Simulation summary

We ran PW91 on Si and found that its average volume per atom is 20 Å³/atom. As measured, it has a volume of 20.02 Å³/atom (298 K, diffraction).
When O3 Sr1 Zr1 [P4mm, No. 99] is calculated with HSE06@PBE, the calculated minimum direct band gap is 5.616 eV.
We ran PET-MAD-S 1.6 (machine-learned potential) on Cu (at a pressure of 10 GPa) and found that its average volume per atom is 11 Å³/atom. Experiment gives Cu (Fm-3m) at ambient pressure a volume of 11.49 Å³/atom (180 K, diffraction).
We ran PBE0@PBE on Ba2 O6 Pb1 Zr1 [P4/mmm, No. 123] (+1.5% uniaxial deformation along [001]) and found that its calculated E$_{gap}$ is 2.4 eV.
When Br4 Li1 Sb1 [P2/m, No. 10] (at a pressure of 1 GPa) is calculated with LDA, the lattice parameter a is 6.071 Å, the length of lattice vector b is 3.955 Å, the c is 6.551 Å, the crystallographic density D$_x$ is 4.738 g/cm³, the average nearest-neighbor distance ⟨d$_{NN}$⟩ is 2.649 Å and the mean Li-site bond distance (CN = 6) is 2.622 Å.
We ran GGA-PBEsol on Ge1 Ru2 Si1 [P2$_1$, No. 4] (ε$_{biax}$ = -2% in the (001) plane) and found that its average volume per atom is 13 Å³/atom.
We ran LDA on 4H-SiC [P6$_3$mc, No. 186] and found that its electron band mass is 0.36 m₀. In the lab, it shows an electron mass of 0.36 m_e (4H, conductivity).
We ran EAM (force field) on Ta2TiCo9 [P-3m1] (-1.2% uniaxial strain along [0001]) and found that its average volume per atom is 12 Å³/atom.
When Mg1 O3 Zn2 [P3m1, No. 156] (at the lattice parameters of CdZn$_2$O$_3$) is calculated with MACE-MPA-0 (machine-learned potential), the bulk modulus is 65 GPa.
When Ge5 Sn1 V4 [I-4, No. 82] is calculated with GGA-PBEsol, the enthalpy of formation is 0.1 eV/atom.
When Co1 F4 Ni1 [P2$_1$/c, No. 14] (-0.75% uniaxial deformation along [010]) is calculated with SevenNet-l3i5 (machine-learned potential), the average volume per atom is 12 Å³/atom.
When Hf3 N2 [R3m, No. 160] is calculated with GGA-PBE, the average volume per atom is 14 Å³/atom.
When N2 Ti1 V1 [P-3m1, No. 164] is calculated with r²SCAN, the density of electronic states g(E) within roughly 0.2 eV on either side of the Fermi level is 0.337 states/eV per atom, the ⟨v$_F$⟩ is 4.088 10⁵ m/s, the spin polarization near the Fermi level is 13.74 % and the max. atomic spin moment m$_s$ is 1.028 Bohr magnetons.
When Al3 B1 Ga2 N6 [Cm, No. 8] is calculated with SevenNet-0 (machine-learned potential), the lowest Γ-point phonon frequency excluding acoustic modes (imaginary reported as negative) is -254.1 cm⁻¹.
We ran RPBE on a nanosheet of Ge1 Sb2 Te4 (-1% uniaxial strain along the shortest lattice vector) and found that its electron affinity χ is 3.8 eV.
We ran PW91 on Mo1 W1 Zn12 [R-3m, No. 166] (ε$_{biax}$ = -3% in the (0001) plane) (remark: doubtful) and found that its density of electronic states g(E) within roughly 0.4 eV on either side of the Fermi level is 0.368 states/eV per atom and its spin polarization near the Fermi level is -13.45 %.